Calculated properties

otavite (cadmium carbonate); SevenNet-l3i5 (machine-learned potential); volume 12 Å³ per atom; vs lab value: volume = 11.39 Å³/atom (diffraction)
SnPd$_{2}$Li (No. 225); PW91; volume 16 Å³ per atom; vs lab value: volume = 15.36 Å³/atom (diffraction)